First-principles data

PET-OMat-S (machine-learned potential) run on WMo2Co (R-3m) finished: formation enthalpy = 0.35 eV per atom
PBEsol run on chalcopyrite CdGeP2 (I-42d) finished: cell volume per atom = 22.2 Å^3/atom [observed: volume 22.15 Å³/atom (diffraction)]
HSE06 run on SrBaGeS4 (P2_1/m) finished: calculated band gap E_g = 3.61 eV
PBEsol+SOC run on Sc2InTe (R-3m) finished: density of states within about 0.2 eV of the Fermi energy = 0.499 states/eV per atom, mean Fermi velocity ⟨v_F⟩ = 4.188 10⁵ m/s
PET-OMAD-S (machine-learned potential) run on HfW2Si2C5 (R3m) finished: lowest optical-branch frequency at the BZ center (negative for an imaginary mode) = 43.14 cm^-1
r²SCAN run on CuNCO (Cm), +2.4% uniaxial strain along [010] finished: cell volume per atom = 13.4 Å^3/atom
HSE06+D3 run on face-centered cubic Ar (remark: doubtful) finished: hole effective mass m_h* harmonically averaged over directions = 3.355 m_0
PET-OMat-S (machine-learned potential) run on MgPb2SeTe2 (I4/mmm) finished: shear modulus (VRH average) = 21.00 GPa, Hill-averaged Young's modulus = 52.05 GPa, single-crystal elastic constant C11 = 58.49 GPa, single-crystal elastic constant C12 = 33.68 GPa, single-crystal elastic constant C13 = 8.45 GPa, single-crystal elastic constant C33 = 81.05 GPa